[r2SCAN meta-GGA] CuS3O9 (Cc): u_rms(O) along a at 298 K = 0.160 Å, root mean square displacement (RMSD) of O along the crystallographic b axis at 298 K = 0.157 Å, u_rms of O along c at 298 K = 0.149 Å
[r²SCAN + SOC] SrCrN3 (P21/m): magnetic anisotropy constant K = 0.041 MJ/m³, MCA energy = 0.018 meV per magnetic atom
[r2SCAN meta-GGA] Mn4Pd15Au (P4/mmm): Vzz at the Au nucleus = 1.70 ×10²¹ V/m², Au-site field-gradient asymmetry parameter = 0.00, absolute value of the nuclear quadrupole coupling constant of gold = 22.5 MHz, max. NQR freq. (Au) = 11.2 MHz
[GW (G0W0@r²SCAN)] delafossite CuRhO2: calculated bandgap energy = 1.81 eV; vs experimental value: optical gap 1.9 eV (roughly, at an unstated temperature, by diffuse reflectance, on a powder)
[r²SCAN shifted to the HSE06 gap] LaMnN3 (Cmcm): direct contribution to the absorption coefficient at 589 nm = 47 per μm
[r2SCAN meta-GGA] Cs3Rb2UO6 (C2/m): TC = 16 K, spin-wave stiffness = 112 meV Å², magnetic exchange stiffness (Aex) = 0.17 pJ/m
[r2SCAN meta-GGA] La8RuIrPt2 (P2/m): absolute value of the nuclear quadrupole coupling constant of iridium = 437 MHz, max. NQR freq. (Ir) = 228 MHz, Vzz at the Pt nucleus = -33.9 ×10²¹ V/m², Pt-site field-gradient asymmetry parameter = 0.61
[r²SCAN with HSE06 band edges] Ba3SrZn2W2O12 (R3m), La incorporated on the Ba sublattice (La_Ba), 3a site at x = 0, y = 0, z = 0.5, growth conditions giving the lowest defect formation energy (remark: further charges may be stable): formation energy with the Fermi level at midgap = -0.79 eV
[r²SCAN+rVV10 with HSE06 band edges] C2/m NbSb2(20-1) on Pbca ZnAs(001) (remark: this method failed a lab check: a barrier's change between two metals on one substrate): Ec − EF at the interface = 0.75 eV, EF − Ev at the interface = 0.16 eV
[r²SCAN with HSE06 band edges] perovskite BaSnO3, Sb incorporated on the Sn sublattice (Sb_Sn), at the allowed chemical potentials that minimize its formation energy (remark: further charges may be stable; Its formation energy is below zero at every Fermi level, so either the crystal takes up this defect in bulk, or a competing phase that would limit it isn't listed): E_f(q = 0, EF = E_VBM) = -0.31 eV
[r²SCAN with HSE06 band edges] Sr2Zr3O8 (C2/m), interstitial Sr, in the growth that favours it most (remark: further charges may be stable): formation energy with the Fermi level at midgap = -0.74 eV
[HSE06 + SOC] TlBa2(OH)7 (C2/c), holes (remark: The holes are so heavy that they may hop rather than move in bands, which the calculation assumes): highest power factor normalised by the relaxation time at room temperature = 6.9 ×10¹⁰ W/(m K² s), highest power factor normalised by the relaxation time at 600 K = 6.6 ×10¹⁰ W/(m K² s), highest power factor normalised by the relaxation time at 900 K = 5.7 ×10¹⁰ W/(m K² s)
[r2SCAN meta-GGA] CaAu2Ga5 (Immm), Mössbauer signal from 197Au nuclei: quadrupole splitting (QS) at the Au site = 1.14 mm/s, Vzz at the Au nucleus = 10.0 ×10²¹ V/m², Au-site field-gradient asymmetry parameter = 0.66
[r²SCAN+U shifted to the HSE06 gap] CrP4O12 (P21): direct contribution to the absorption coefficient at 589 nm = 13 per μm
[r²SCAN+rVV10 shifted to the HSE06 gap] C26H32F2S2 (P-1): Abbe's number = 6.2
[r²SCAN+rVV10 with HSE06 band edges] Ba3P2Se8 (P21/c), Mn on Ba's site, site 4e at 0.42 0.52 0.33: (1+/0) level relative to the valence band maximum = 0.12 eV, (1+/0) level's depth below the conduction band minimum = 1.92 eV
[r²SCAN+rVV10 with dielectric-dependent hybrid r²SCAN band edges] chalcopyrite MgGeAs2(001)/cubic InAs(100) stack (remark: not checked against measurements): VBM of MgGeAs2 relative to InAs = -0.31 eV
[MS2] ZrCl3 (P63/mcm): formation energy per atom = -1.90 eV per atom; vs experimental value: ZrCl3 (phase not stated): formation enthalpy -170.7 kcal/mol (298 K)
[r²SCAN+rVV10 with HSE06 band edges] trigonal BiPO4(10-10)/tetragonal CuAlS2(101) stack: VBM of BiPO4 relative to CuAlS2 = -3.35 eV, CBM of BiPO4 relative to CuAlS2 = -1.57 eV
[r²SCAN with HSE06 band edges] Ba2HfO4 (I4/mmm), Ba-on-Hf antisite (Ba_Hf), at the allowed chemical potentials that minimize its formation energy (remark: further charges may be stable): E_f(q = 0, EF = E_VBM) = 3.88 eV, E_f(q = -1, EF = E_VBM) = 5.43 eV, E_f(q = -2, EF = E_VBM) = 7.11 eV
[r²SCAN + SOC] Li2La2Si3 (Cmcm) (remark: The undoped crystal's own electrons and holes change the coefficient by 10 μV/K or more up to 10²⁰ per cm³ at 300 K, up to 10²¹ at 600 K and up to 10²¹ at 900 K, and the second set's often at heavier doping and lower temperature too. Those values, of which some even have their sign reversed, hang on the overlap, and on giving electrons and holes the same relaxation time. r2SCAN can close a real gap): S_undoped(300 K) with DOS scattering = 12 uV/K, S_undoped(600 K) with DOS scattering = 16 uV/K
[r2SCAN meta-GGA] MoCrNi2 (P4/mmm): spin-wave stiffness = 2330 meV Å², magnetic exchange stiffness (Aex) = 31 pJ/m
[r2SCAN meta-GGA] LaRhSn5 (P4/mmm): bulk/shear modulus ratio = 3.18
[r²SCAN with HSE06 band edges] MgTe2O5 (Pbcn), Fe incorporated on the Mg sublattice (Fe_Mg), at the allowed chemical potentials that minimize its formation energy (remark: further charges may be stable): formation energy with the Fermi level at midgap = 0.64 eV